Computed values

Crystal, Symmetry, Case, Functional, Result, measured
MoS2, -, "sheet, +1.6% uniaxial strain in its plane, at right angles to a shortest lattice vector, other dimensions held", PBE, ionization potential 5.90 eV, -
hexagonal diamond Si, P63/mmc, -, WC, modulus of rigidity (Hill average) 60.68 GPa; polycrystalline Young's modulus (Hill) 149.8 GPa; energy relative to the diamond cubic phase 9.70 meV atom⁻¹; νH 0.235; Vickers hardness predicted by an empirical model 9.163 GPa, "Si (Fd-3m): shear modulus = 66.2 GPa, Poisson's ratio = 0.28 (298 K), microindentation hardness = 11.28 GPa; Si (diamond, Fd-3m): Young's modulus = 160 GPa"
vanadium(IV) oxide (VO2), "Fm-3m, #225", -, SevenNet-l3i5 (machine-learned potential), volume 9.0 A^3/atom, VO2 (P21/c): volume = 9.79 Å³/atom (diffraction)
Hf3ZrN4 (hafnium zirconium nitride), "Pm-3m, #221", -, PBEsol, volume 11.5 A^3/atom, -